When Cl₆KNa₂Y [R3, no. 146] (biaxially strained by +3% in the (0001) plane, cell otherwise fixed) is calculated with PBEsol, the calculated smallest direct gap is 5.282 eV.
When TaAg8 [I4/mmm] (at 2 GPa) is calculated with r2SCAN, the volume is 17.2 Å³ per atom.
As measured, KNbO3 (P4mm) at ambient pressure has a volume of 12.98 Å³/atom (diffraction). We ran WC on KNbO₃ [Pm-3m, no. 221] (under 4 GPa pressure) and found that its volume is 12.4 Å³ per atom.
When BiMn₂Na₃O₆ [C2/m, no. 12] (under 15 GPa pressure) is calculated with HSE06, the calculated smallest direct gap is 2.439 eV and the largest spin moment on one atom is 3.691 μB.